Simulation summary

According to r2SCAN+rVV10, BaInGeF (P4/nmm, no. 129) has an average phonon frequency ⟨ω⟩ of 137 cm^-1, a Debye temperature from the mean lattice vibrational frequency of 263 K, a max. phononic bandgap width of 7 cm^-1, an E_ZPE of 25.5 meV/atom and a specific heat capacity at constant volume c_V (T = 298 K) of 0.278 J/(g K).
According to r2SCAN+rVV10, CrMoSe₂S₂ (P6̄m2, no. 187) has an average Cr vibrational frequency ω_av of 261 cm^-1, an average Mo vibrational frequency ω_av of 238 cm^-1, an average Se vibrational frequency ω_av of 165 cm^-1 and an average S vibrational frequency ω_av of 313 cm^-1.
At the r2SCAN+U level, ScAlV₂O₆ (scandium aluminum vanadium oxide) (P1, no. 1) shows an average Sc vibrational frequency ω_av of 286 cm^-1, an average Al vibrational frequency ω_av of 388 cm^-1, an average V vibrational frequency ω_av of 295 cm^-1 and an average O vibrational frequency ω_av of 461 cm^-1.
At the r²SCAN level, Ca₂ScVO₆ (calcium scandium vanadium oxide) (P2₁/c, no. 14) shows an average Ca vibrational frequency ω_av of 201 cm^-1, an average Sc vibrational frequency ω_av of 287 cm^-1, an average V vibrational frequency ω_av of 296 cm^-1 and an average O vibrational frequency ω_av of 405 cm^-1.
At the r2SCAN+U level, MnIn₂TiO₆ (manganese indium titanium oxide) (R3, no. 146) shows an average Mn vibrational frequency ω_av of 196 cm^-1, an average In vibrational frequency ω_av of 169 cm^-1, an average Ti vibrational frequency ω_av of 309 cm^-1 and an average O vibrational frequency ω_av of 421 cm^-1.
At the r²SCAN level, MgZn₂CrN₄ (magnesium zinc chromium nitride) (Pmn2₁, no. 31) shows an average Mg vibrational frequency ω_av of 307 cm^-1, an average Zn vibrational frequency ω_av of 176 cm^-1, an average Cr vibrational frequency ω_av of 405 cm^-1 and an average N vibrational frequency ω_av of 540 cm^-1.
At the r2SCAN+rVV10 level, Cu2MoS4 (P-42m) shows an average Cu vibrational frequency ω_av of 149 cm^-1, an average Mo vibrational frequency ω_av of 244 cm^-1 and an average S vibrational frequency ω_av of 270 cm^-1.
At the r²SCAN level, CaTi₃O₇ (calcium titanium oxide) (Pnma, no. 62) shows an average Ca vibrational frequency ω_av of 209 cm^-1, an average Ti vibrational frequency ω_av of 355 cm^-1 and an average O vibrational frequency ω_av of 437 cm^-1.
According to r²SCAN, perovskite SrIrO₃ (Pnma, no. 62) has an average Sr vibrational frequency ω_av of 144 cm^-1, an average Ir vibrational frequency ω_av of 175 cm^-1 and an average O vibrational frequency ω_av of 386 cm^-1.
According to r2SCAN+rVV10, MgZnSe₂ (magnesium zinc selenide) (I4̄2d, no. 122) has an average Mg vibrational frequency ω_av of 255 cm^-1, an average Zn vibrational frequency ω_av of 145 cm^-1 and an average Se vibrational frequency ω_av of 149 cm^-1.
According to r²SCAN, CaGa₂As₂ (calcium gallium arsenide) (P6₃/mmc, no. 194) has an average phonon frequency ⟨ω⟩ of 162 cm^-1, a Debye temperature from the mean lattice vibrational frequency of 312 K, a max. phononic bandgap width of 22 cm^-1, an E_ZPE of 30.2 meV/atom and a specific heat capacity at constant volume c_V (T = 298 K) of 0.357 J/(g K).
According to r²SCAN, SrPtRuO₆ (strontium platinum ruthenium oxide) (P312, no. 149) has an average phonon frequency ⟨ω⟩ of 343 cm^-1, a Debye temperature from the mean lattice vibrational frequency of 658 K, a max. phononic bandgap width of 123 cm^-1, an E_ZPE of 63.8 meV/atom and a specific heat capacity at constant volume c_V (T = 298 K) of 0.362 J/(g K).
According to r²SCAN, LaYRu₄P₄ (lanthanum yttrium ruthenium phosphide) (P4/mmm, no. 123) has an average La vibrational frequency ω_av of 93 cm^-1, an average Y vibrational frequency ω_av of 135 cm^-1, an average Ru vibrational frequency ω_av of 195 cm^-1 and an average P vibrational frequency ω_av of 320 cm^-1.
At the r²SCAN level, NiAuF (Pmn21) shows an average Ni vibrational frequency ω_av of 189 cm^-1, an average Au vibrational frequency ω_av of 91 cm^-1 and an average F vibrational frequency ω_av of 285 cm^-1.
According to r²SCAN, YBO₂Te (Cmc2₁, no. 36) has an average Y vibrational frequency ω_av of 151 cm^-1, an average B vibrational frequency ω_av of 919 cm^-1, an average O vibrational frequency ω_av of 532 cm^-1 and an average Te vibrational frequency ω_av of 97 cm^-1.
At the r²SCAN level, Ca₂AlTiSi₂O₉F (P1, no. 1) shows an average Ca vibrational frequency ω_av of 210 cm^-1, an average Al vibrational frequency ω_av of 420 cm^-1, an average Ti vibrational frequency ω_av of 353 cm^-1, an average Si vibrational frequency ω_av of 586 cm^-1, an average O vibrational frequency ω_av of 497 cm^-1 and an average F vibrational frequency ω_av of 353 cm^-1.
According to r2SCAN+U, Fe₂Ge₃O₈ (C2/m, no. 12) has an average Fe vibrational frequency ω_av of 203 cm^-1, an average Ge vibrational frequency ω_av of 284 cm^-1 and an average O vibrational frequency ω_av of 495 cm^-1.
At the r2SCAN+rVV10 level, Sr2ZnBiP (P21/m) shows an average Sr vibrational frequency ω_av of 103 cm^-1, an average Zn vibrational frequency ω_av of 137 cm^-1, an average Bi vibrational frequency ω_av of 70 cm^-1 and an average P vibrational frequency ω_av of 244 cm^-1.
At the r2SCAN+rVV10 level, Rb3KS2 (P-4m2) shows an average Rb vibrational frequency ω_av of 76 cm^-1, an average K vibrational frequency ω_av of 103 cm^-1 and an average S vibrational frequency ω_av of 154 cm^-1.
According to r2SCAN+rVV10, Ga₂S₃ (gallium sulfide) (Cm, no. 8) has an average Ga vibrational frequency ω_av of 182 cm^-1 and an average S vibrational frequency ω_av of 264 cm^-1.
In experiments on BaAgBi (P63/mmc), the Debye temperature is 173 K (single crystal, calorimetric, low-temperature Cp/T fit with T^3 and T^5 terms). According to r2SCAN+rVV10, BaAgBi (P63/mmc) has an average phonon frequency ⟨ω⟩ of 79 cm^-1, a Debye temperature from the mean lattice vibrational frequency of 151 K, a max. phononic bandgap width of 0 cm^-1, an E_ZPE of 14.6 meV/atom and a specific heat capacity at constant volume c_V (T = 298 K) of 0.162 J/(g K).
At the r²SCAN level, MgZrNi₂Sb₂ (magnesium zirconium nickel antimonide) (I4̄2d, no. 122) shows an average Mg vibrational frequency ω_av of 230 cm^-1, an average Zr vibrational frequency ω_av of 183 cm^-1, an average Ni vibrational frequency ω_av of 189 cm^-1 and an average Sb vibrational frequency ω_av of 144 cm^-1.
At the r2SCAN+rVV10 level, Nb3SeBr7 (P3m1) shows an average Nb vibrational frequency ω_av of 204 cm^-1, an average Se vibrational frequency ω_av of 190 cm^-1 and an average Br vibrational frequency ω_av of 135 cm^-1.
At the r2SCAN+U level, Sr₂LaMoO₆ (strontium lanthanum molybdenum oxide) (P2₁/c, no. 14) shows an average Sr vibrational frequency ω_av of 128 cm^-1, an average La vibrational frequency ω_av of 140 cm^-1, an average Mo vibrational frequency ω_av of 245 cm^-1 and an average O vibrational frequency ω_av of 360 cm^-1.